monoclinic Mn2MgO4 (Cc); r2SCAN+U; shear modulus 64.3 GPa; Young's modulus 171 GPa; Poisson ratio 0.33; density 4.38 g/cm³; hydrostatic bulk modulus 164 GPa; universal anisotropy index 0.80 [observed: Mn2MgO4 (tetragonal spinel, I41/amd): bulk modulus = 156 GPa (high-pressure synchrotron powder XRD)]
Ni2In-type CaH2 (P63/mmc); r2SCAN meta-GGA; shear modulus 32.6 GPa; Young's modulus 80.4 GPa; Poisson ratio 0.23; density 2.10 g/cm³; hydrostatic bulk modulus 47.1 GPa; universal anisotropy index 0.91 [observed: CaH2 (distorted PbCl2 type, Pnma): density = 1.9 g/cm³]
YbCuGe (P63/mmc); r2SCAN meta-GGA; shear modulus 40.1 GPa; Young's modulus 102 GPa; Poisson ratio 0.27; density 8.95 g/cm³; hydrostatic bulk modulus 60.8 GPa; universal anisotropy index 2.2 [observed: YbCuGe (hexagonal): density = 9.49 g/cm³ (298 K)]
marcasite-type RuSb2; r2SCAN meta-GGA; shear modulus 88.2 GPa; Young's modulus 215 GPa; Poisson ratio 0.22; density 8.87 g/cm³; hydrostatic bulk modulus 124 GPa; universal anisotropy index 0.56 [observed: density = 9.18 g/cm³ (loellingite, 298 K)]
brannerite-type ZnV2O6 (C2/m); r2SCAN meta-GGA; shear modulus 37.2 GPa; Young's modulus 92.5 GPa; Poisson ratio 0.24; density 4.36 g/cm³; hydrostatic bulk modulus 27.2 GPa; universal anisotropy index 6.0 [observed: bulk modulus = 129 GPa (monoclinic ambient phase, 300 K, high-pressure synchrotron powder XRD); ZnV2O6 (C2): density = 4350 kg/m³]
Sr2BiV3O11 (P-1); r2SCAN meta-GGA; shear modulus 30.3 GPa; Young's modulus 79.4 GPa; Poisson ratio 0.31; density 4.82 g/cm³; hydrostatic bulk modulus 69.0 GPa; universal anisotropy index 0.50
cubic Rb3AsSe16 (Fd-3); r2SCAN+rVV10; shear modulus 8.1 GPa; Young's modulus 21.5 GPa; Poisson ratio 0.32; density 4.58 g/cm³; hydrostatic bulk modulus 19.9 GPa; universal anisotropy index 0.53
tetragonal Pt3YB (P4mm); r2SCAN meta-GGA; shear modulus 62.9 GPa; Young's modulus 170 GPa; Poisson ratio 0.35; density 14.4 g/cm³; hydrostatic bulk modulus 195 GPa; universal anisotropy index 0.65 [observed: bulk modulus = 185 GPa (synchrotron powder XRD in a diamond anvil cell with He)]